Calculated properties

r²SCAN run on AuBO2 (space group P1) finished: volume = 10.6 Å³ per atom
r²SCAN run on PtO (space group P42/mmc) finished: volume = 12.9 Å³ per atom; vs measured: volume 12.34 Å³/atom (diffraction)
r²SCAN run on BaLaTaVO6 (space group F-43m) finished: volume = 13.1 Å³ per atom
HSE06+D3 run on monoclinic HfCoS3 (space group P21/m, #11) finished: volume = 19.0 Å³ per atom